How well do first-principles methods describe Mn5Si3 (P63/mcm)?

### Volume
| source | value | notes |
|---|---|---|
| HSE06 | 13.72 Å³/atom | calculated |
| PBE | 11.28 Å³/atom | calculated |
| LDA | 10.53 Å³/atom | calculated |
| PBEsol | 10.97 Å³/atom | calculated |
| r²SCAN | 10.93 Å³/atom | calculated |
| PET-MAD-S 1.6 (machine-learned potential) | 10.88 Å³/atom | calculated |
| PET-OMat-S (machine-learned potential) | 11.71 Å³/atom | calculated |
| MACE-MPA-0 (machine-learned potential) | 11.76 Å³/atom | calculated |
| experiment | 12.44 Å³/atom | diffraction |
| experiment | 12.38 Å³/atom | diffraction |

### Formation energy
| source | value | notes |
|---|---|---|
| HSE06 | -0.119 eV/atom | calculated |
| PBE | -0.324 eV/atom | calculated |
| PBEsol | -0.369 eV/atom | calculated |
| experiment | -200.9 kJ/mol, or -0.2603 eV/atom | formation enthalpy, 298 K |

### Band gap
| source | value | notes |
|---|---|---|
| HSE06 | 0.00 eV | calculated |
| r²SCAN | 0.00 eV | calculated |
| PBE | 0.00 eV | calculated |
| rev-vdW-DF2 | 0.00 eV | calculated |
| RPBE | 0.00 eV | calculated |
| LDA | 0.00 eV | calculated |
| PBEsol | 0.00 eV | calculated |
| revTPSS | 0.00 eV | calculated |
| experiment | 0 eV | metallic, no gap |